Simulation summary

Crystal; Symmetry; Case; Method; Remark; Result; experiment
wurtzite-stannite Cu2ZnGeS4; Pmn21; +1.6% uniaxial strain along [010]; r2SCAN; -; "lattice constant a 7.369 Å; lattice constant b 6.583 Å; lattice constant c 6.151 Å; density 4.378 g/cm³; mean distance to the nearest neighbour 2.268 Å; shortest distance from Cu to its first shell of neighbours 2.279 Å"; "Cu2ZnGeS4 (Pmn21): a = 7.509, b = 6.479, c = 6.192 Å (powder, on the paper's own axes); unstrained Cu2ZnGeS4 (orthorhombic wurtz-stannite, Pmn21): density = 4.35 g/cm³ (calculated from X-ray cell)"
Mo2P; I4/mcm, #140; in the Mo2B lattice; r2SCAN; -; density of states within about 0.2 eV of the Fermi level 0.578 states/eV per atom; -
RbKCu2F6; I422, #97; at 4 GPa; HSE06; doubtful; computed band gap 2.69 eV; -
Pb2H2Cl4; P2_1/c, #14; -; rVV10; without LO-TO splitting; highest zone-center phonon 2151 cm⁻¹; -
Cu4MgCd3Bi4; P-43m, #215; -; PET-OMAD-S (machine-learned potential); -; lowest optical phonon at the zone centre (negative if imaginary) 53.80 cm⁻¹; -
CsSnH; P2_1/m, #11; -; BEEF-vdW; -; "transverse speed of sound in a polycrystal 1.140 km/s; elastic Debye temperature 113.9 K"; -
CaMg2MnSe4; Fmmm, #69; -; LDA; -; largest spin moment on one atom 4.416 μB; -
Cd2Si2Sb3P; C2, #5; -; HSE06; -; "computed smallest direct gap 1.122 eV; hole mass (harmonic mean over directions) 0.150 m_e"; -
Pd2AgGe; P4/mmm, #123; -; HSE06; doubtful: it includes the strain energy of another functional's geometry; formation energy -0.29 eV per atom; -
Y7LuC3N; R3m, #160; -; BEEF-vdW; -; computed band gap 0.00 eV; -
MoRhNi2; P4/mmm, #123; -; r2SCAN; -; computed band gap 0.00 eV; -
CsRbNbCl4Br2; I-4m2, #119; uniaxial strain ∥ [001]: +3%, transverse dimensions constant; r2SCAN; -; "density of states within about 0.2 eV of the Fermi level 1.234 states/eV per atom; energy relative to the unstrained cell 1.136 meV/atom; uniaxial stress, positive in tension 0.514 GPa"; -
TaRu4Au; F-43m; -; r2SCAN; -; lowest optical phonon at the zone centre (negative if imaginary) -52.64 cm⁻¹; -
ζ′-Au5Sn; -; +3% (0001) biaxial strain; HSE06; -; volume 18.7 Å³ per atom; unstrained Au5Sn (R32): volume = 17.88 Å³/atom (diffraction)
Na2AgAsS4; I-4, #82; -; PBEsol; -; volume 22.7 Å³ per atom; -
BaGe3O4; P-62c, #190; +2.4% (10-10) biaxial strain; WC; -; computed smallest direct gap 2.160 eV; -